Calculations on neutral B_i in SrAg3Se3 (R-3) (28-atom cell, from the pure elements) with r2SCAN yield a formation energy E_f of -0.43 eV.
Calculations on a (311)-oriented surface of Pd3In (Pm-3m) (3.6 Å film) with r2SCAN+SOC yield a density of states N(E) averaged over approximately EF ± 0.2 eV of 0.784 states/eV per atom.
With PBE0-1/3, we obtain for calcium scandate (Cmcm) a volume per atom of 11.7 Å³/atom. Experimentally, CaSc2O4 (Pnma) has a volume of 12.20 Å³/atom (diffraction).
Calculations on Sr_Ba in BaP3 (P21/c) (1 in 8) with PBEsol yield a theoretical maximum gap around the Fermi energy of 1.192 eV and a theoretical HOMO-LUMO gap of 1.192 eV.
Calculations on neutral Vac_V (site 2 of 2) in V4Mo3 (R-3m) (28-atom cell, V-rich) with r2SCAN+D3(BJ) yield a formation energy E_f of 3.81 eV.
With PBEsol, we obtain for Ti_Hf in HfTaAl4 (F-43m) (1 in 4) a spectral reflectance at 589 nm of 56.01 %, an index of refraction at 589 nm of 4.160, a 589 nm extinction coefficient of 3.347, an index of refraction at 193 nm of 1.337 and a 193 nm extinction coefficient of 2.779.
Calculations on Pd_Ni (11-fold site) in Ni2Sn (P63/mmc) (1 in 24) with PBEsol yield a ΔE_sub of -0.09 eV.
With r2SCAN+rVV10, we obtain for neutral Vac_Sc in ScTi2VO6 (R3) (40-atom cell) a density of states N(E) averaged over approximately EF ± 0.4 eV of 0.405 states/eV per atom, a spin polarization near EF of 34.41 %, a total magnetization of the cell of 12.9 μB and a largest local magnetic moment (spin contribution) of 2.113 μB.
With vdW-DF3-opt2, we obtain for Mg3S2Te (Cm) (remark: doubtful: it includes the strain energy of another functional's geometry) a ΔHf of -1.30 eV atom⁻¹.
With MACE-MPA-0 (machine-learned potential), we obtain for Co2Pt3NiCuAu (P-1) a Voigt–Reuss–Hill shear modulus of 67.98 GPa, a Young's modulus E in the Hill approximation of 183.6 GPa, a max. Γ phonon freq. (computed cell) of 243.2 cm-1, an energy of mixing ΔE_mix (reference states: Co2Pt3NiCu2 and Co2Pt3NiAu2, both in space group C2/m) of -1.797 meV per atom, a Poisson's ratio (Hill) of 0.350 and a polycrystalline P-wave velocity of 4.405 km/s.
With r2SCAN+rVV10, we obtain for W_Sb in lithium thioantimonate (I-42m) (1 in 8) a total magnetization of the cell of 1 μB and a largest local magnetic moment (spin contribution) of 0.525 μB.
Calculations on neutral Ga_P in Ca4GaP (P4/mmm) (24-atom cell, from the pure elements) with LDA (remark: doubtful: it includes the strain energy of another functional's geometry) yield a formation energy E_f of 2.36 eV.
With BLYP, we obtain for Te_Br in a sheet of Sc2O2ClBr (1 in 4) (remark: doubtful: it includes the strain energy of another functional's geometry) a ΔE_sub of 2.58 eV.
With PBEsol, we obtain for a (010) surface slab of W2Ga2Al7 (about 12 Å thick (on the ordered crystal's own axes), with In for the outermost Ga) a mean NN distance of 2.630 angstrom, a thickness d from the bottommost to the topmost atom of 12.85 angstrom and a dNN between a substituted site and the rest of the film of 3.039 angstrom.
Calculations on the (100) surface of Ru2Rh3Pt4 (C2/m) (10.9 Å film) with HISS yield a theoretical bandgap energy of 0.00 eV.
With r2SCAN, we obtain for the (11-20) surface of Sc2AsTe (P63/mmc) (9.8 Å film) a mean NN distance of 2.693 angstrom, a film thickness (nucleus to nucleus) of 8.505 angstrom and a minimum atomic pair distance r_min of 2.588 angstrom.